SCAN+rVV10 gives CoNi5Ga2 [I4/mmm] a near-Fermi-level density of states (DOS, window half-width ≈ 0.4 eV) of 0.706 states/eV per atom, a spin polarisation of the electronic states near the Fermi level of -60.47 % and a highest spin magnetic moment among all atomic sites of 1.726 Bohr magnetons.
r2SCAN predicts that PtF₄ [I4₁md] (remark: doubtful: two programs disagree under PBEsol) has a ΔH_f of -1.41 eV per atom. Experimentally, PtF4 (Fdd2) has a formation enthalpy of -681.2 kJ/mol (at 298 K, by solution calorimetry).
PBEsol predicts that the (112̄0) surface plane of WMoGe₂ [P6̄m2] (d_slab = 11.1 Å) has a surface energy per unit area of 2.38 J/m^2.
HSE06 predicts that the (001) surface of WAl [P4/nmm] (11.6 Å film) (remark: doubtful: it includes the strain energy of another functional's geometry) has a surface energy per unit area of 1.25 J/m^2.
PBEsol predicts that Cl_O (next to 1 Ir and 1 W) in NbWIrO₉ [P3] (1 out of 27) has a near-Fermi-level density of states (DOS, window half-width ≈ 0.4 eV) of 0.342 states/eV per atom.
r2SCAN predicts that V₃Fe₂ [P4/mmm] (remark: doubtful) has a ΔH_f of -0.07 eV per atom.
PET-OMat-S (machine-learned potential) predicts that Cd₂SnPbAs₂Sb₂ [P1] has a Debye temperature from elastic constants of 174.8 K.
HISS predicts that Y₃GaSi₃ [Imm2] has a calculated E_gap of 0.00 eV.